DFT-PBEsol run on CrGe2S3 (Immm), uniaxial strain ∥ [001]: -2.4% finished: lattice constant a = 3.729 Å, lattice constant b = 5.228 Å, lattice constant c = 10.80 Å, density = 4.627 g/cm³, mean distance to the nearest neighbour = 2.541 Å, shortest distance from Ge to its first shell of neighbours = 2.595 Å
DFT-PBEsol run on BiVSe4 (Cmmm) finished: lattice constant a = 8.735 Å, lattice constant b = 8.847 Å, lattice constant c = 4.002 Å, density = 6.182 g/cm³, mean distance to the nearest neighbour = 2.512 Å
DFT-PBEsol run on KAgAlF5 (Pmmm) finished: lattice constant a = 3.651 Å, lattice constant b = 5.521 Å, lattice constant c = 5.964 Å, density = 3.715 g/cm³, mean distance to the nearest neighbour = 2.038 Å, shortest distance from K to its first shell of neighbours = 2.806 Å
DFT-PBEsol run on VPtNi (Pmmm), -3% biaxial strain parallel to (001) finished: lattice constant a = 2.577 Å, lattice constant b = 3.484 Å, lattice constant c = 8.185 Å, density = 13.78 g/cm³, mean distance to the nearest neighbour = 2.517 Å, shortest distance from Ni to its first shell of neighbours = 2.443 Å
DFT-PBE run on MgZn2O3 (P3m1), +0.75% biaxial strain parallel to (0001) finished: lattice constant a = 3.295 Å, lattice constant c = 7.933 Å, density = 4.519 g/cm³, mean distance to the nearest neighbour = 2.000 Å, shortest distance from O to its first shell of neighbours = 1.995 Å, longest distance from O to its first shell of neighbours = 2.017 Å
DFT-PBE run on Zn3Sb2 (Pn-3m), at 4 GPa finished: lattice constant a = 6.197 Å, density = 6.136 g/cm³, mean distance to the nearest neighbour = 2.683 Å, mean distance from the Sb site to its 6 nearest neighbours = 2.683 Å; vs experimental value: Zn3Sb2 (orthorhombic) at ambient pressure: density = 6.33 g/cm³
DFT-PBEsol run on orthorhombic SrCuO2 finished: lattice constant a = 3.567 Å, lattice constant b = 16.05 Å, lattice constant c = 3.917 Å, density = 5.427 g/cm³, mean distance to the nearest neighbour = 2.026 Å; vs experimental value: a = 3.57, b = 16.32, c = 3.91 Å (300 K, on the paper's own axes), density = 5.32 g/cm³ (single crystal, X-ray density)
DFT-PBE run on Ni2Ge (Pnma), +1% biaxial strain parallel to (100) finished: lattice constant a = 5.082 Å, lattice constant b = 3.875 Å, lattice constant c = 7.360 Å, density = 8.708 g/cm³, mean distance to the nearest neighbour = 2.406 Å, shortest distance from Ni to its first shell of neighbours = 2.393 Å
DFT-PBEsol run on TiOF (R-3m), +0.5% biaxial strain parallel to (0001) finished: lattice constant a = 3.465 Å, lattice constant c = 17.19 Å, density = 4.620 g/cm³, mean distance to the nearest neighbour = 2.087 Å, shortest distance from O to its first shell of neighbours = 2.015 Å, longest distance from O to its first shell of neighbours = 2.049 Å; vs experimental value: unstrained TiOF (rutile, P42/mnm): density = 4.22 g/cm³ (X-ray density, X-ray cell)
DFT-PBEsol run on Sr2RuSnO6 (I4/m) finished: lattice constant a = 5.587 Å, lattice constant c = 8.117 Å, density = 6.436 g/cm³, mean distance to the nearest neighbour = 2.108 Å
DFT-PBE run on Ge7Si (P3m1) finished: lattice constant a = 4.042 Å, lattice constant c = 13.26 Å, density = 4.749 g/cm³, mean distance to the nearest neighbour = 2.466 Å, shortest distance from Ge to its first shell of neighbours = 2.425 Å, longest distance from Ge to its first shell of neighbours = 2.515 Å
DFT-PBEsol run on In2Ga3AlN6 (Cm), -1.5% biaxial strain parallel to (001) finished: lattice constant a = 11.88 Å, lattice constant b = 3.225 Å, lattice constant c = 7.944 Å, density = 6.205 g/cm³, mean distance to the nearest neighbour = 1.950 Å, shortest distance from Ga to its first shell of neighbours = 1.927 Å
DFT-PBEsol run on YbPd2Pb2 (I4/mmm), under 1.5 GPa finished: lattice constant a = 4.888 Å, lattice constant c = 9.940 Å, density = 11.19 g/cm³, mean distance to the nearest neighbour = 2.825 Å, shortest distance from Pb to its first shell of neighbours = 2.660 Å, longest distance from Pb to its first shell of neighbours = 2.871 Å
DFT-PBE run on TaNbRu5Co (Immm), uniaxial strain ∥ [100]: -1.5% finished: lattice constant a = 5.378 Å, lattice constant b = 5.460 Å, lattice constant c = 7.786 Å, density = 12.17 g/cm³, mean distance to the nearest neighbour = 2.689 Å, shortest distance from Ta to its first shell of neighbours = 2.689 Å
DFT-PBEsol run on Pb4S2SeTe (Cmmm), +2% uniaxial strain along [010] finished: lattice constant a = 8.623 Å, lattice constant b = 12.45 Å, lattice constant c = 4.302 Å, density = 7.904 g/cm³, mean distance to the nearest neighbour = 3.029 Å, shortest distance from Se to its first shell of neighbours = 2.977 Å
rev-vdW-DF2 run on Pb8SSe7 (Amm2), +2% uniaxial strain along [100] finished: lattice constant a = 12.57 Å, lattice constant b = 8.668 Å, lattice constant c = 8.672 Å, density = 7.881 g/cm³, mean distance to the nearest neighbour = 3.039 Å, shortest distance from S to its first shell of neighbours = 2.957 Å
PBE+U run on Sr2CuCrF10 (P-1) finished: lattice constant a = 5.703 Å, lattice constant b = 5.802 Å, lattice constant c = 8.224 Å
DFT-PBEsol run on alpha-GeTe (R3m), -2.4% biaxial strain in the (0001) plane finished: lattice constant a = 4.063 Å, lattice constant c = 10.71 Å, density = 6.516 g/cm³, mean distance to the nearest neighbour = 2.799 Å, shortest distance from Ge to its first shell of neighbours = 2.799 Å, longest distance from Ge to its first shell of neighbours = 3.111 Å; vs experimental value: unstrained GeTe (rhombohedral, R3m): density = 6.19 g/cm³; unstrained GeTe (rhombohedrally distorted NaCl type, R3m): a = 4.19, c = 10.6 Å
DFT-PBE run on NiAl2In (P2/m), -2.4% biaxial strain parallel to (001) finished: lattice constant a = 5.163 Å, lattice constant b = 2.967 Å, lattice constant c = 8.762 Å, density = 5.738 g/cm³, mean distance to the nearest neighbour = 2.635 Å, shortest distance from In to its first shell of neighbours = 2.609 Å
DFT-PBE run on SrHgPBr (Pmm2), uniaxial strain ∥ [001]: -2% finished: lattice constant a = 4.556 Å, lattice constant b = 6.099 Å, lattice constant c = 4.514 Å, density = 5.284 g/cm³, mean distance to the nearest neighbour = 2.797 Å, shortest distance from Sr to its first shell of neighbours = 3.086 Å
DFT-PBE run on InAuS3 (C2/c), +1.2% biaxial strain parallel to (100) finished: lattice constant a = 5.387 Å, lattice constant b = 12.26 Å, lattice constant c = 7.501 Å, density = 5.799 g/cm³, mean distance to the nearest neighbour = 2.425 Å, shortest distance from In to its first shell of neighbours = 2.584 Å
DFT (r2SCAN) run on NbMoCu6 (P-6m2), under 8 GPa finished: lattice constant a = 5.305 Å, lattice constant c = 4.090 Å, density = 9.497 g/cm³, mean distance to the nearest neighbour = 2.538 Å, shortest distance from Nb to its first shell of neighbours = 2.602 Å, longest distance from Nb to its first shell of neighbours = 2.653 Å
DFT-PBE run on Sr2ZrO4 (Pbam), -1% biaxial strain in the (010) plane finished: lattice constant a = 6.028 Å, lattice constant b = 10.47 Å, lattice constant c = 3.370 Å, density = 5.162 g/cm³, mean distance to the nearest neighbour = 2.230 Å, shortest distance from Sr to its first shell of neighbours = 2.492 Å
DFT-PBE run on ordered CuCl0.5Br0.5 (P3m1) finished: lattice constant a = 3.943 Å, lattice constant c = 19.52 Å, density = 4.595 g/cm³, mean distance to the nearest neighbour = 2.391 Å, shortest distance from Cu to its first shell of neighbours = 2.330 Å, longest distance from Cu to its first shell of neighbours = 2.492 Å